crystal; symmetry; system; experiment; method; remark; result
delafossite CuAlO2; No. 166; ε_[0001] = -1%, uniaxial; unstrained CuAlO2 (delafossite 3R, R-3m): hole mass 0.6 m_e (single crystal, in the basal plane, 300 K, ARPES); HSE06 hybrid DFT; doubtful; orientationally averaged effective hole mass (harmonic average) 2.874 m0
MoB; I41/amd; -1.5% uniaxial strain along [001]; -; mBEEF; -; "D(E) averaged from about 0.2 eV below to about 0.2 eV above E_F 0.306 states/eV per atom; strain energy 3.791 meV/atom; longitudinal stress in uniaxial tension (+) or compression (−) -7.708 GPa"
NbCu3; I4/mmm; -; -; r2SCAN meta-GGA; -; "mass density 8.963 g/cm³; average nearest-neighbor distance 2.574 angstrom; a-axis lattice constant 4.204 angstrom; unit-cell edge length c 5.945 angstrom; Cu-site bond length averaged over the 12 nearest neighbours 2.707 angstrom"
La2CrAlO6; No. 123; -; -; DFT (PBEsol); not the ground state; formation enthalpy -3.09 eV/atom
TiHfSn2S8; No. 10; -; -; rev-vdW-DF2; -; V/N 21.8 Å^3/atom
NiPtBi3; No. 11; +1.5% [001] uniaxial strain, lateral dimensions fixed; -; DFT (PBEsol); -; "D(E) averaged from about 0.2 eV below to about 0.2 eV above E_F 0.504 states/eV per atom; strain energy 1.566 meV/atom; longitudinal stress in uniaxial tension (+) or compression (−) 1.505 GPa"
ZrFe2Sn; No. 225; in the unit cell of ZrRu2Sn; -; PET-OMat-S (machine-learned potential); -; "polycrystalline longitudinal sound velocity 4.755 km/s; transverse elastic wave velocity in the polycrystal 2.793 km/s; Debye characteristic temperature from elastic data 358.9 K"
Cu2ZnBr2I2; No. 1; -; -; r2SCAN meta-GGA; -; "minimum optical phonon frequency ω_min at the Γ point (imaginary modes negative) 49.80 1/cm; one-third of the trace of the high-frequency dielectric tensor 4.633; direction-averaged n(0) 2.152"
RaCrS2; No. 129; +4.5% (001) biaxial strain, out-of-plane dimension fixed; -; HISS; -; maximum site-projected spin moment 3.518 Bohr magnetons
Zn2SiO4-V; Imma; -3.6% biaxial strain in the (100) plane, other dimensions held; unstrained Zn2SiO4 (willemite, R-3): band gap 5.4 eV; HSE06 hybrid DFT; -; theoretical E_g (direct) 4.801 eV
LiAgBi2Se4; No. 10; -; -; r²SCAN0; -; theoretical E_g (direct) 2.237 eV
V3In; No. 63; in the unit cell of V3Al; unstrained V3In (A15, Pm-3n): band gap 0 eV (a metal, no gap); HISS+SOC; -; theoretical electronic band gap 0.00 eV
Y2ScAlN4; No. 65; -; -; DFT (PBEsol); -; minimum optical phonon frequency ω_min at the Γ point (imaginary modes negative) -214.3 1/cm
CsRb2Ag3As2; No. 166; -; -; DFT (PBEsol); -; V/N 29.6 Å^3/atom
SrAg2SnS4; No. 23; -2.4% [010] uniaxial strain, lateral dimensions fixed; -; N12-SX; -; theoretical E_g (direct) 1.829 eV
IrGe; No. 62; at 6 gigapascals; -; rSCAN; -; D(E) averaged from about 0.2 eV below to about 0.2 eV above E_F 0.487 states/eV per atom